compound & space group & system & method & remark & result & lab value \\
\hline
TiVS₃Se & Cm, no. 8 & - & optB86b-vdW & doubtful: it includes the strain energy of another functional's geometry & E_f -1.16 eV/atom & - \\
CaYPt₂ & P4/mmm, no. 123 & - & r²SCAN+rVV10 & - & cell volume per atom 20.8 Å3/atom & - \\
Sc₂GeSe & R-3m, no. 166 & - & DFT-LDA & - & N(E) within ~0.2 eV of EF 0.252 states/eV per atom; Fermi velocity averaged over the Fermi surface 5.037 10⁵ m/s & - \\
MgCdZnSe₃ & R3m, no. 160 & - & HSEsol & - & bulk modulus B 57 GPa & - \\
La3GaO & Pm-3m & - & DFT (PBEsol) & - & cell volume per atom 24.1 Å3/atom & - \\
ScNiAs & F-43m & -1.5% biaxial strain in the (001) plane & hybrid DFT (HSE06) & - & calculated minimum direct energy gap 1.613 eV & - \\
B₄N₂AsP & Pm, no. 6 & at a pressure of 1.5 GPa & DFT (PBEsol) & - & lowest q = 0 optical phonon frequency ν_opt (minus sign if imaginary) 158.4 cm^-1 & - \\
Ga₃B₄P₇ & I-4m2, no. 119 & - & hybrid DFT (HSE06) & - & calculated bandgap energy 1.11 eV & - \\
BaNiIn & P6₃/mmc, no. 194 & - & DFT (PBEsol) & - & direction-averaged ωp 4.210 eV; ωp (basal plane) 4.544 eV; ωp ∥ c 3.446 eV; ρ × λ (directional average) 14.98 10⁻¹⁶ Ω m²; bulk resistivity × MFP, basal plane 13.80 10⁻¹⁶ Ω m²; ρλ product along [001] 18.06 10⁻¹⁶ Ω m² & - \\
LaTaO4 & Cmc21 & -2.4% biaxial strain in the (010) plane & DFT (r2SCAN) & - & total (electronic + ionic) dielectric constant 42.3 & unstrained LaTaO4 (monoclinic P21/c): static permittivity = 21.2 (ceramic, 300 K, infrared reflectivity fit) \\
ordered Ga₀.₈Al₀.₂Sb & Imm2, no. 44 & - & r²SCAN-L & - & calculated minimum direct energy gap 0.476 eV & Ga0.8Al0.2Sb (alloy, F-43m): band gap = 0.94 eV (300 K, cast ingot, p-type 8.6e17 to 2.8e18 cm-3, optical) \\
InAlPSb & R3m & - & DFT (r2SCAN) & - & cell volume per atom 27.4 Å3/atom & - \\